Experimentally, MoSe2 (3-layer polytype, R3m) has an optical gap of 1.51 eV (nanostructure, 2 layers, photoluminescence). According to DD-RSH-CAM, 3R-molybdenum(IV) selenide [R3m] ((0001) in-plane biaxial strain of +1.2%) has a calculated Eg of 1.2 eV.
At the AM05 level, W2Cr3Fe [Amm2] (in the W2Cr3Mo lattice) shows a calculated Eg of 0.0 eV.
At the HSE06 level, Mg2SiS4 [Fd-3m] shows a calculated Eg of 2.2 eV.
At the PBEsol+DMFT level, Ti4GaSiC2 [P-6m2] shows a calculated Eg of 0.0 eV.